{"compound": "trirutile CoTa2O6", "system": "antiferromagnetic order between adjacent (001) planes", "method": "PBEsol0", "computed bandgap energy [eV]": 4.4, "expt.": "CoTa2O6 (trirutile, P42/mnm): band gap 3.22 eV (powder, UV-Vis diffuse reflectance)"}
{"compound": "SrScB4C4", "space_group": "P4/m", "system": "-1% uniaxial strain along [110]", "method": "PET-OMat-S (machine-learned potential)", "average volume per atom [Å^3/atom]": 10}
{"compound": "CoPt3Si8", "space_group": "Cmmm", "system": "-1.5% uniaxial strain along [001]", "method": "PBE", "density of states within about 0.4 eV of the Fermi energy [states/eV per atom]": 0.205, "tension-positive uniaxial stress [GPa]": -1.971}
{"compound": "Mg2SnGeN4", "space_group": "Pc", "method": "PET-MAD-S 1.6 (machine-learned potential)", "average volume per atom [Å^3/atom]": 13}
{"compound": "TiSnS3Se", "system": "2D sheet, under an in-plane biaxial strain of +1%", "method": "PBEsol+SOC", "density of states within about 0.2 eV of the Fermi energy [states/eV per atom]": 0.192}
{"compound": "palladinite (PdO)", "method": "revPBE", "average volume per atom [Å^3/atom]": 13, "expt.": "volume 12.23 Å³/atom (diffraction)"}
{"compound": "Ba2CoMoO6", "space_group": "Fm-3m", "method": "r2SCAN+rVV10", "total magnetic moment per atom [μB/atom]": 0.3}
{"compound": "HfMn3Fe3Ge6", "space_group": "P2", "system": "+1% uniaxial strain parallel to [100]", "method": "PBEsol", "total magnetic moment per atom [μB/atom]": 0.7}
{"compound": "ordered W0.5Mo0.5S2", "system": "2D sheet, under an in-plane biaxial strain of -1%", "method": "r2SCAN", "⟨d_NN⟩ [Å]": 2.399, "height difference Δz between the highest and lowest atoms [Å]": 3.138, "minimum first-shell coordination distance d_min of W [Å]": 2.395, "distance from W to its farthest first-shell neighbor [Å]": 2.405}
{"compound": "BaAl2HfO6", "space_group": "P4/mmm", "system": "pressure: 2.5 GPa", "method": "r2SCAN", "ΔV/V_0 [%]": -1.169}
{"compound": "ScTaO4", "space_group": "I-4m2", "method": "MACE-MPA-0 (machine-learned potential)", "remark": "without LO-TO splitting", "highest phonon wavenumber at q = 0 (without LO–TO splitting) [cm^-1]": 643}
{"compound": "siderite (FeCO3)", "space_group": "R-3c", "system": "-1% biaxial strain in the (11-20) plane", "method": "PBEsol", "density of states within about 0.2 eV of the Fermi energy [states/eV per atom]": 0.875, "spin polarization near E_F [%]": -100, "largest atomic spin magnetic moment [Bohr magnetons]": 3.358, "strain-induced change in total energy [meV/atom]": 0.974, "mean biaxial stress (tension positive) [GPa]": -1.772, "expt.": "unstrained FeCO3 (calcite type, R-3c): ordered moment 5 μB (for Fe, neutron diffraction)"}
{"compound": "GaB2As3", "space_group": "P3m1", "system": "on the lattice of AlB2As3", "method": "r2SCAN", "⟨d_NN⟩ [Å]": 2.136, "average of the 4 shortest interatomic distances from the Ga site [Å]": 2.350}
{"compound": "Sr2ZrPbO6", "space_group": "Fm-3m", "method": "r2SCAN", "formation energy per atom [eV per atom]": -2.7}
{"compound": "Pb2GeSe3", "space_group": "P-3m1", "system": "strained +1.2% in shear between [0001] and [1-100]", "method": "PBE", "computed bandgap energy [eV]": 0.2}
{"compound": "InAl2N3", "space_group": "Cm", "system": "+2.4% equibiaxial strain in (010)", "method": "PBE", "strain-induced change in total energy [meV/atom]": 14.41, "mean biaxial stress (tension positive) [GPa]": 7.854}
{"compound": "alpha-Fe", "method": "r2SCAN", "average volume per atom [Å^3/atom]": 12, "expt.": "volume 11.78 Å³/atom (298 K, diffraction)"}
{"compound": "Li6CdIn5", "space_group": "P3m1", "system": "-2.4% equibiaxial strain in (0001)", "method": "PBEsol", "remark": "doubtful", "density of states within about 0.4 eV of the Fermi energy [states/eV per atom]": 0.135}
{"compound": "In2GaAlN4", "space_group": "Cm", "system": "-0.75% uniaxial strain along [100]", "method": "PBEsol", "effective mass of electrons [m₀]": 0.09}
{"compound": "ordered ZnSn0.5Ge0.5N2", "space_group": "Pc", "system": "+1.5% strain along [001], no Poisson relaxation", "method": "LDA", "remark": "doubtful: the differences between the cells may be largely numerical noise or rounding", "directional harmonic mean hole mass ⟨1/m_h*⟩⁻¹ [m₀]": 0.285}
{"compound": "BiSbGa2Te6", "space_group": "Pm", "system": "-1.5% uniaxial strain along [010]", "method": "PBE+D3(BJ)", "computed bandgap energy [eV]": 0.0}
{"compound": "TiSiSe4", "space_group": "P2", "method": "PBE", "mass per unit volume [g/cm³]": 2.928, "⟨d_NN⟩ [Å]": 2.320, "unit cell dimension a [Å]": 7.130, "unit-cell edge length b [Å]": 7.791, "c [Å]": 12.00, "conventional unit-cell parameter β [°]": 91.31}
{"compound": "rock salt CoO", "system": "using the FeO cell parameters", "method": "r2SCAN", "total magnetic moment per atom [μB/atom]": 1.5}
{"compound": "TiTaAlC", "space_group": "P-3m1", "system": "-3% equibiaxial strain in (0001)", "method": "PET-OMat-S (machine-learned potential)", "strain-induced change in total energy [meV/atom]": 29.32, "mean biaxial stress (tension positive) [GPa]": -11.82}
{"compound": "ordered CsTa0.5Nb0.5O3", "space_group": "Pmm2", "system": "-1.2% equibiaxial strain in (001)", "method": "PBE", "average volume per atom [Å^3/atom]": 18}
{"compound": "AgCuS", "space_group": "Cmcm", "system": "-1.2% biaxial strain in the (010) plane", "method": "PBE", "minimum optical phonon frequency ω_min at the Γ point (imaginary modes negative) [cm^-1]": 39.05}
{"compound": "Co", "space_group": "I-43m", "method": "LDA", "density of states within about 0.4 eV of the Fermi energy [states/eV per atom]": 1.102, "spin polarization near E_F [%]": -55.45, "largest atomic spin magnetic moment [Bohr magnetons]": 1.691, "expt.": "Co (P63/mmc): ordered moment 1.72 μB (for Co, 0 K, neutron diffraction)"}
{"compound": "InBiS2", "space_group": "P-6m2", "system": "pressure: 1.5 GPa", "method": "PBE", "remark": "doubtful", "density of states within about 0.2 eV of the Fermi energy [states/eV per atom]": 0.210}
{"compound": "ordered Na0.5Li0.5AlO2", "space_group": "C2/m", "method": "PBEsol", "remark": "doubtful", "directional harmonic mean hole mass ⟨1/m_h*⟩⁻¹ [m₀]": 2.347}
{"compound": "ordered Mg0.25Zn0.75O", "space_group": "P3m1", "system": "-2.4% equibiaxial strain in (0001)", "method": "PBEsol", "(0001) out-of-plane strain [%]": 2.414}
{"compound": "Pt3Se2Te4", "space_group": "Cm", "method": "optB88-vdW", "density of states within about 0.2 eV of the Fermi energy [states/eV per atom]": 0.338}
{"compound": "TiSiO4", "space_group": "P-6m2", "method": "PET-OMAD-S (machine-learned potential)", "remark": "without LO-TO splitting", "highest phonon wavenumber at q = 0 (without LO–TO splitting) [cm^-1]": 1185}